First-principles data

Sr4Ag6MgHg(AsO4)6 (P-1) | r2SCANh | calculated minimum vertical gap between the valence and conduction bands: 2.42 eV | calculated band gap with SOC: 2.40 eV | volumetric mass density: 5.72 g cm⁻³ | energy relative to competing phases: 33 meV per atom
Na3Mg4Au3Sb2O12 (C2/m) | hybrid DFT (HSE06) | calculated minimum vertical gap between the valence and conduction bands: 2.04 eV
GdSn2TaV8O28 (P-1) | r2SCANh | calculated minimum vertical gap between the valence and conduction bands: 3.80 eV | volumetric mass density: 3.58 g cm⁻³ | energy relative to competing phases: 9 meV per atom
AlSiTe3 (P-31m) | hybrid DFT (HSE06) | calculated minimum vertical gap between the valence and conduction bands: 1.88 eV | calculated band gap with SOC: 1.49 eV
Li6Ca3MgP2N8 (Pm) | DFT (r2SCAN) | calculated minimum vertical gap between the valence and conduction bands: 2.95 eV
Ba3Pt2ZrO9 (P63/mmc) | hybrid DFT (HSE06) | calculated minimum vertical gap between the valence and conduction bands: 3.69 eV
Ga3AlN4 (P21/m) | HSEsol | calculated minimum vertical gap between the valence and conduction bands: 3.17 eV | volumetric mass density: 5.20 g cm⁻³ | energy relative to competing phases: 143 meV per atom; vs expt.: Ga3AlN4 (alloy, P63mc): band gap 3.95 eV (film, 106 nm, 300 K, spectroscopic ellipsometry)
AgMg2ZnGaTe5 (C2221) | hybrid DFT (HSE06) | calculated minimum vertical gap between the valence and conduction bands: 2.14 eV | calculated band gap with SOC: 1.89 eV
AlSiCN (P3m1) | r2SCAN+rVV10 | calculated minimum vertical gap between the valence and conduction bands: 4.76 eV
NiGeO3 (R-3) | hybrid DFT (HSE06) | calculated minimum vertical gap between the valence and conduction bands: 4.85 eV
LiMg4S4Cl (I4/mmm) | hybrid DFT (HSE06) | calculated minimum vertical gap between the valence and conduction bands: 4.42 eV
NaMgZnBeScSe5 (P1) | hybrid DFT (HSE06) | calculated minimum vertical gap between the valence and conduction bands: 2.33 eV
orthorhombic lanthanum gallate | hybrid DFT (HSE06) | calculated minimum vertical gap between the valence and conduction bands: 5.51 eV; vs expt.: band gap 4.4 eV (orthorhombic perovskite)
Na4MgAl2GeO8 (Pc) | hybrid DFT (HSE06) | calculated minimum vertical gap between the valence and conduction bands: 5.18 eV | calculated band gap with SOC: 5.10 eV
K4TlVMo2O12 (P-1) | hybrid DFT (HSE06) | calculated minimum vertical gap between the valence and conduction bands: 4.02 eV
Li2H4TeO6 (C2/m) | hybrid DFT (HSE06) | calculated minimum vertical gap between the valence and conduction bands: 5.38 eV